r²SCAN+rVV10 run on NaLuPo₂ (R-3m) finished: mean atomic volume = 32.3 Å^3/atom
DFT-r2SCAN run on SrCa2Zn9 (R-3m) finished: mean atomic volume = 18.9 Å^3/atom
r²SCAN+U+rVV10 run on Rb3Na3CrBr8 (C2/m) finished: mean atomic volume = 32.9 Å^3/atom
DFT-r2SCAN run on Y₃Rh₂Ir₇ (R-3m) finished: mean atomic volume = 17.4 Å^3/atom
r²SCAN+rVV10 run on PdAlTe₂ (R3m) finished: mean atomic volume = 25.4 Å^3/atom
DFT-r2SCAN run on Rh₃Au₂In₈ (Cmmm) finished: mean atomic volume = 20.7 Å^3/atom
r²SCAN+rVV10 run on Tl₂BaPuCl₈ (P2/m) finished: mean atomic volume = 29.9 Å^3/atom
DFT-r2SCAN run on NaAlAsH (P6₃mc) finished: mean atomic volume = 18.6 Å^3/atom
r²SCAN+rVV10 run on C6H13CdNO9 (P21) finished: mean atomic volume = 8.7 Å^3/atom; vs measured: volume 9.04 Å³/atom (298 K, diffraction)
DFT-r2SCAN run on Sr8Ga2P (C2/m) finished: mean atomic volume = 43.4 Å^3/atom
DFT-r2SCAN run on Ra₂MgTeO₆ (Fm-3m) finished: mean atomic volume = 14.2 Å^3/atom
r²SCAN+rVV10 run on Cs₂ZnBr₄ (P2₁/m) finished: mean atomic volume = 36.9 Å^3/atom; vs measured: Cs2ZnBr4 (Pnma): volume 38.24 Å³/atom (diffraction)